r²SCAN run on TaMoNiAl intermetallic (space group No. 216) finished: mean density of states in a window of roughly ±0.2 eV centred on E_F = 0.328 states/eV per atom, avg. Fermi velocity v_F = 2.170 10⁵ m/s
MACE-MPA-0 (machine-learned potential) run on ordered Sr0.25Ca0.75O (space group No. 215) finished: ΔE_f = -2.86 eV/atom
AM05 run on SnGeSi (space group P-3m1), +5.4% shear strain between [11-20] and [1-100] finished: computed band gap E_g = 0.00 eV
GGA-PBEsol run on gadox (space group No. 164), with the lattice vectors of Er2O2S finished: largest atomic spin magnetic moment = 6.753 μB [lab value: unstrained Gd2O2S (P-3m1): ordered moment 6.78 μB (powder, for Gd, 1.8 K, magnetisation plateau above 12 T)]